{"formula": "CsBa2AsCl2", "sg": "P-6m2", "case": "+2.25% strain along the [11-20] axis, no transverse cell relaxation", "xc": "HSE06@PBE", "theoretical Eg^dir [eV]": 1.626}
{"formula": "zinc-blende InP", "sg": "F-43m", "xc": "GW (G₀W₀@PBE)", "theoretical Eg^dir [eV]": 1.089, "experimental value": "band gap = 1.3 eV (p-type)"}
{"formula": "SnGe3Se3Te", "sg": "Pm", "case": "-0.75% uniaxial strain along [010]", "xc": "LDA", "theoretical Eg^dir [eV]": 0.606}
{"formula": "rutile magnesium fluoride", "case": "+0.5% isotropic strain within the (001) plane", "xc": "HSE06@PBE", "theoretical Eg^dir [eV]": 9.303, "experimental value": "unstrained MgF2 (P42/mnm): band gap = 12.0 eV"}
{"formula": "Be4I5Br3", "sg": "P1", "case": "-1.5% (001) biaxial strain, out-of-plane dimension fixed", "xc": "HSE06@PBE", "theoretical Eg^dir [eV]": 5.280}
{"formula": "orthorhombic calcium titanate", "case": "+1% isotropic strain within the (001) plane", "xc": "LAK", "theoretical Eg^dir [eV]": 2.985, "experimental value": "unstrained CaTiO3 (orthorhombic perovskite, Pnma): smallest direct gap = 3.5 eV (Gamma-Gamma, approximate)"}
{"formula": "Ga5AlN6", "sg": "P3m1", "case": "+0.5% uniaxial strain along [11-20]", "xc": "PBE0@PBE", "theoretical Eg^dir [eV]": 4.111}
{"formula": "Ca2BiNbO6", "sg": "Pmm2", "xc": "HSE06@PBE", "theoretical Eg^dir [eV]": 3.168}
{"formula": "La4Y2O9", "sg": "R3", "case": "+0.5% isotropic strain within the (0001) plane", "xc": "B3LYP+D3(BJ)-ATM", "theoretical Eg^dir [eV]": 5.979}
{"formula": "β-molybdenum disilicide", "xc": "LDA", "remark": "doubtful: the gap is so narrow that the bands may be crossed or inverted", "theoretical Eg^dir [eV]": 0.524}
{"formula": "Pb4SnSe5", "sg": "I4/mmm", "case": "uniaxially strained by +1.6% along [001]", "xc": "HSE06", "theoretical Eg^dir [eV]": 0.525}
{"formula": "pyrochlore Y2Hf2O7", "sg": "Fd-3m", "xc": "PBEsol", "theoretical Eg^dir [eV]": 3.164}
{"formula": "zincblende beryllium sulfide", "sg": "F-43m", "xc": "PBE+SOC", "theoretical Eg^dir [eV]": 5.603}
{"formula": "cubic strontium titanate", "sg": "Pm-3m", "case": "-4.5% isotropic strain within the (111) plane", "xc": "HSE06", "theoretical Eg^dir [eV]": 3.449, "experimental value": "unstrained SrTiO3 (cubic perovskite, Pm-3m): smallest direct gap = 3.75 eV"}
{"formula": "Rb3Ta2NbO9", "sg": "P-3m1", "case": "lattice parameters set to K3Ta2NbO9 values", "xc": "HSE06@PBE", "theoretical Eg^dir [eV]": 3.902}
{"formula": "CaMg2Bi2", "sg": "P-3m1", "case": "uniaxially strained by -3% along [11-20]", "xc": "GW (G₀W₀@PBEsol)", "theoretical Eg^dir [eV]": 1.127}
{"formula": "Bi3SbSe3Te3", "sg": "R3m", "case": "sheared by +1.5% between the [11-20] and [1-100] axes", "xc": "rev-vdW-DF2", "theoretical Eg^dir [eV]": 0.168}
{"formula": "2H-tungsten diselenide", "case": "-3.6% (0001) biaxial strain, out-of-plane dimension fixed", "xc": "PBE0@PBE", "theoretical Eg^dir [eV]": 2.744, "experimental value": "unstrained WSe2 (P63/mmc): smallest direct gap = 1.62 eV (spectroscopic ellipsometry)"}
{"formula": "ZrSi4C5", "sg": "R3m", "xc": "GFN1-xTB (tight binding)", "theoretical Eg^dir [eV]": 1.129}
{"formula": "HfSnO4", "sg": "P4/nbm", "xc": "GW (G₀W₀@PBE)", "theoretical Eg^dir [eV]": 4.561}
{"formula": "h-boron nitride", "case": "uniaxially strained by +1.6% along [1-100]", "xc": "GW (G₀W₀@PBE)", "theoretical Eg^dir [eV]": 5.029, "experimental value": "BN (hexagonal (layered), P63/mmc): smallest direct gap = 6.42 eV (film, 300 K, photocurrent excitation spectroscopy)"}
{"formula": "Li12Au4SO11", "sg": "Amm2", "xc": "PBEsol", "theoretical Eg^dir [eV]": 1.655}
{"formula": "SiGe5N8", "sg": "Cc", "case": "-2.4% isotropic strain within the (001) plane", "xc": "r2SCAN", "theoretical Eg^dir [eV]": 3.815}
{"formula": "ScGaN2", "sg": "R-3m", "xc": "GW (G₀W₀@PBE)", "theoretical Eg^dir [eV]": 4.061}